Calculated properties

Formula, Space group, System, Method, Remark, Highest phonon wavenumber at q = 0 (without LO–TO splitting) [cm⁻¹], experiment
tantalum niobium molybdenum carbide Ta₃Nb₂MoC₆, "P3m1, #156", -, PET-OMat-S (machine-learned potential), without LO-TO splitting, 651, -
intermetallic TiWRu₃Al₃, "Pmm2, #25", -, PET-MAD-S 1.6 (machine-learned potential), without LO-TO splitting, 453, -
scandium copper germanide Sc₂CuGe₃, "P-6m2, #187", -, HSE06, without LO-TO splitting, 284, -
barium lanthanum calcium sulfide BaLa₂CaS₅, "I4/mcm, #140", -, PET-OMat-S (machine-learned potential), without LO-TO splitting, 386, -
intermetallic Pt₃Ni₂Al, "Cmmm, #65", -, r²SCAN, doubtful: the result may have an error that comes from the set-up or the analysis; without LO-TO splitting, 333, -
plutonium triiodide, -, ultrathin sheet, PET-OMat-S (machine-learned potential), without LO-TO splitting, 125, -
hanawaltite (Hg₇O₃Cl₂), -, -1% biaxial strain parallel to (001), PBEsol, without LO-TO splitting, 568, -
zirconium niobium vanadium nitride ZrNbVN₃, "Imm2, #44", -, MACE-MPA-0 (machine-learned potential), without LO-TO splitting, 497, -
cubic boron nitride, -, -2% biaxial strain parallel to (111), PBEsol, without LO-TO splitting, 1115, "unstrained BN (zinc blende, F-43m): highest zone-centre phonon 1055 cm⁻¹ (UV Raman)"
Ag2CuSn, P4/mmm, -, PET-OMat-S (machine-learned potential), without LO-TO splitting, 151, -
La₄BiSe₂S, "Fmmm, #69", -, SevenNet-l3i5 (machine-learned potential), without LO-TO splitting, 208, -
C₁₀H₈BI₂N₂, "P-1, #2", -, rVV10, without LO-TO splitting, 3125, -
MgSc2Fe, P4/mmm, -2% biaxial strain in the (001) plane, PBEsol, without LO-TO splitting, 279, -
magnesium boron nitride, "P4/mmm, #123", "(100) plane strained biaxially by +1.5%, remaining dimensions unchanged", r²SCAN, without LO-TO splitting, 1751, -
intermetallic Cr₃NiAl₄, "P4/mmm, #123", -, PET-OMat-S (machine-learned potential), without LO-TO splitting, 342, -
double perovskite barium manganese tungstate, "Fm-3m, #225", -, r²SCAN, not the ground state; without LO-TO splitting, 806, "highest zone-centre phonon 810 cm⁻¹ (powder, Raman)"
Pb₄SO₃, "P-43m, #215", -, PBEsol, without LO-TO splitting, 298, -
zirconium tantalum germanide Zr₂TaGe₆, "C222, #21", -, MACE-MPA-0 (machine-learned potential), without LO-TO splitting, 244, -
C₁₀H₂CuF₁₂O₄, "P-1, #2", at a pressure of 4 GPa, r²SCAN+D3(BJ), without LO-TO splitting, 3328, -
NaInSnTe4, I-4, -, MACE-MPA-0 (machine-learned potential), without LO-TO splitting, 176, -
Au₂CdSiSe₂Te₂, "Fmm2, #42", -, PBEsol, without LO-TO splitting, 349, -
rubidium potassium indium antimonide RbKInSb, "P-6m2, #187", -, SevenNet-l3i5 (machine-learned potential), without LO-TO splitting, 106, -
C₂₆H₁₈Se₂, "P-1, #2", at a pressure of 2 GPa, r²SCAN+D3(BJ), without LO-TO splitting, 3246, -
intermetallic FeNi₅Pd, "Imm2, #44", -, EAM (force field), without LO-TO splitting, 295, -